According to WC, cubic GeSe has a formation energy per atom of -0.2 eV/atom. In experiments on GeSe (Pnma), the formation enthalpy is -50.3 kJ/mol (298.15 K). According to r2SCAN, HfTiO4 (Cm, no. 8) has a formation energy per atom of -3.5 eV/atom. As measured, HfTiO4 (orthorhombic alpha-PbO2 type, disordered, Pbcn) has a formation enthalpy of -2034 kJ/mol (powder, 298 K, oxide-melt solution calorimetry with tabulated oxide enthalpies). According to PBEsol, BaLu2Ti (P-6m2, no. 187) has a formation energy per atom of 0.3 eV/atom. At the optB88-vdW level, ZrVSi2 (Pmmm, no. 47) shows a formation energy per atom of -0.3 eV/atom. According to PBEsol, GaAl3As3P (R3m, no. 160) has a formation energy per atom of -0.4 eV/atom. According to PBE, CsCl-type VMn (remark: doubtful: it includes the strain energy of another functional's geometry) has a formation energy per atom of -0.3 eV/atom. At the PBE level, Ga3NPAs (Cm, no. 8) (remark: doubtful: it includes the strain energy of another functional's geometry) shows a formation energy per atom of -0.2 eV/atom. At the LDA level, Cd2Zn2S3Se (P3m1, no. 156) (remark: doubtful: it includes the strain energy of another functional's geometry) shows a formation energy per atom of -0.7 eV/atom. According to optB88-vdW, Na4SrCS (P-6m2, no. 187) (remark: doubtful: it includes the strain energy of another functional's geometry) has a formation energy per atom of -0.1 eV/atom. According to revTPSS, PdNi (R-3m, no. 166) (remark: doubtful: it includes the strain energy of another functional's geometry) has a formation energy per atom of 0.1 eV/atom. According to r2SCAN, CsBiF4 (R-3m) has a formation energy per atom of -2.7 eV/atom. According to r2SCAN, TaNbWC3 (P3m1, no. 156) has a formation energy per atom of -0.4 eV/atom. According to PBE+D3(BJ), BiTeI (P63mc, no. 186) has a formation energy per atom of -0.5 eV/atom. Experiment gives BiTeI (P3m1) a formation enthalpy of -82.58 kJ/mol (298 K, EMF data of Aliev and Babanly 2008). According to PW91+SOC, PbSi2C2Sn (P3m1) (remark: doubtful: it includes the strain energy of another functional's geometry) has a formation energy per atom of 0.1 eV/atom. At the SevenNet-0 (machine-learned potential) level, PbSnO2Se (I4mm, no. 107) shows a formation energy per atom of -0.9 eV/atom. At the PBE+D3(BJ) level, AuGaBr4 (C2/m, no. 12) shows a formation energy per atom of -0.6 eV/atom. According to PBE, HfSnO4 (I41md, no. 109) has a formation energy per atom of -2.5 eV/atom. According to PBEsol, chalcopyrite CdSiAs2 (I-42d, no. 122) has a formation energy per atom of -0.1 eV/atom. As measured, CdSiAs2 (I-42d) has a formation enthalpy of -74.5 kJ/mol. At the PBE level, LiAlIr4O8 (F-43m, no. 216) shows a formation energy per atom of -0.9 eV/atom. At the LAK level, Si4C3Ge (P3m1, no. 156) (remark: doubtful: it includes the strain energy of another functional's geometry) shows a formation energy per atom of 0.1 eV/atom. According to PET-OMat-S (machine-learned potential), Ca2HfMnBi4 (P-4m2, no. 115) has a formation energy per atom of -0.3 eV/atom. At the PBEsol level, Ag3CuPd2Sn2 (Amm2, no. 38) shows a formation energy per atom of -0.2 eV/atom. According to LDA, eta2-AlCu (remark: doubtful: it includes the strain energy of another functional's geometry) has a formation energy per atom of -0.2 eV/atom. In experiments on it, the formation enthalpy is -9.8 kcal/mol (298 K). At the SevenNet-0 (machine-learned potential) level, ScVMnOs (F-43m, no. 216) shows a formation energy per atom of -0.2 eV/atom.